Simulation summary

DFT-PBE gives BeZnSeTe (P3m1) (remark: doubtful) a mean electronic relative permittivity of 7.267.
PBE+D3(BJ) gives LiScBr4 (Cmmm, No. 65) a mean electronic relative permittivity of 4.154 and a long-wavelength refractive index (mean over directions) of 2.038.
r2SCAN+D3(BJ) predicts that 4H-tin(IV) sulfide (biaxial ε_∥ = +1.6%, (0001) plane) has a mean electronic relative permittivity of 7.323. Experimentally, unstrained SnS2 (P-3m1) has an electronic permittivity of 5.7 (along c, infrared reflectivity).
DFT-PBE gives wurtzite ZnO (P63mc) (+2% uniaxial strain along [0001]) (remark: doubtful) a mean electronic relative permittivity of 5.730. Experiment gives unstrained ZnO (wurtzite, P63mc) an electronic permittivity of 3.74.
DFT (LDA) predicts that KMgSb (P4/nmm, No. 129) (-4.5% (110) biaxial strain, out-of-plane dimension fixed) (remark: doubtful) has a mean electronic relative permittivity of 7.718 and a long-wavelength refractive index (mean over directions) of 2.778.
r2SCAN+D3(BJ) predicts that Hf3N4 (trihafnium tetranitride) (Fd-3m, No. 227) has a mean electronic relative permittivity of 8.026, a long-wavelength refractive index (mean over directions) of 2.833 and a birefringence (extraordinary less ordinary index) of 0.000.
DFT-PBE predicts that rutile germanium oxide (P4_2/mnm, No. 136) (biaxial ε_∥ = -1%, (001) plane) (remark: doubtful) has a mean electronic relative permittivity of 4.519 and a long-wavelength refractive index (mean over directions) of 2.126. Experiment gives unstrained GeO2 (P42/mnm) an electronic permittivity of 4.1 (in the basal plane). Experiment gives unstrained GeO2 (crystalline, 6-coordinated Ge, P42/mnm) a refractive index of 2.016 (at 589 nm, mean over crystal directions if anisotropic).
DFT-PBE predicts that BaAlSiH (P3m1, No. 156) (biaxial ε_∥ = -0.5%, (0001) plane) (remark: doubtful) has a mean electronic relative permittivity of 14.05 and a long-wavelength refractive index (mean over directions) of 3.748.
DFT-r2SCAN predicts that willemite-II Si3N4 (I-43d) (-1.5% biaxial strain in the (001) plane) has a mean electronic relative permittivity of 4.375. Measurements on unstrained Si3N4 (amorphous) find an electronic permittivity of 3.8.
DFT-PBEsol gives K4ZnP2 (R-3m, No. 166) (remark: doubtful) a mean electronic relative permittivity of 4.730.
DFT-PBEsol gives InGaZnO4 (indium gallium zinc oxide) (R3m, No. 160) (+2.4% (0001) biaxial strain, out-of-plane dimension fixed) (remark: doubtful) a mean electronic relative permittivity of 4.824 and a long-wavelength refractive index (mean over directions) of 2.196. Experiment gives unstrained InGaZnO4 (phase not stated) an electronic permittivity of 3.6.
DFT (LDA) predicts that c-boron nitride (biaxial ε_∥ = +1%, (001) plane) has a mean electronic relative permittivity of 4.560, a long-wavelength refractive index (mean over directions) of 2.135 and a birefringence (extraordinary less ordinary index) of -0.014. In the lab, unstrained BN (F-43m) shows an electronic permittivity of 4.46. In the lab, unstrained BN (cubic, F-43m) shows a refractive index of 2.12. In the lab, unstrained BN (hexagonal layered (hBN), P63/mmc) shows a size of the birefringence of 0.9 (single crystal, at 250 nm, optically negative, imaging spectroscopic ellipsometry).
DFT-PBE gives zinc-blende GaN (F-43m) (at 4 GPa) a mean electronic relative permittivity of 5.958. Experiment gives GaN (zincblende, F-43m) at ambient pressure an electronic permittivity of 5.3 (300 K).
PBE+D3(BJ) gives HgClI (P-4m2) (remark: doubtful) a mean electronic relative permittivity of 6.076.
DFT-PBEsol gives Ga2BP3 (Imm2, No. 44) (biaxial ε_∥ = -1.5%, (001) plane) (remark: doubtful) a mean electronic relative permittivity of 10.86 and a long-wavelength refractive index (mean over directions) of 3.295.
DFT-PBEsol gives ordered MgHf0.5Ti0.5O3 (P4/mmm, No. 123) (remark: doubtful) a mean electronic relative permittivity of 5.579 and a long-wavelength refractive index (mean over directions) of 2.362.
DFT-PBEsol predicts that Ba2ZrTiO6 (Fm-3m) (+1.6% biaxial strain in the (110) plane, other dimensions held) has a mean electronic relative permittivity of 5.709 and a long-wavelength refractive index (mean over directions) of 2.389.
DFT-PBEsol predicts that spinel trizirconium tetranitride (remark: doubtful) has a mean electronic relative permittivity of 10.79 and a long-wavelength refractive index (mean over directions) of 3.285. When Zr3N4 (phase not stated) is measured, the refractive index is 3.2.
DFT-PBEsol predicts that SnO2 (Fd-3m) has a mean electronic relative permittivity of 2.703. Experimentally, SnO2 (rutile, P42/mnm) has an electronic permittivity of 4.
DFT-PBEsol predicts that Mg2HgSeTe2 (I-4m2, No. 119) (remark: doubtful) has a mean electronic relative permittivity of 8.153 and a long-wavelength refractive index (mean over directions) of 2.855.
PBE+D3(BJ) gives ordered Mg0.5Zn0.5O (P3m1, No. 156) a mean electronic relative permittivity of 3.739 and a long-wavelength refractive index (mean over directions) of 1.934.
DFT (LDA) predicts that PbFCl-type zirconium oxide sulfide (biaxial ε_∥ = +2%, (001) plane) (remark: doubtful) has a mean electronic relative permittivity of 10.51 and a long-wavelength refractive index (mean over directions) of 3.242.
PBE+D3(BJ) gives W3S5Se (Cm, No. 8) (biaxial ε_∥ = +3%, (001) plane) (remark: doubtful) a mean electronic relative permittivity of 12.63 and a long-wavelength refractive index (mean over directions) of 3.554.
DFT-PBEsol gives HfSiC2 (P3m1, No. 156) (remark: doubtful) a mean electronic relative permittivity of 11.71 and a long-wavelength refractive index (mean over directions) of 3.421.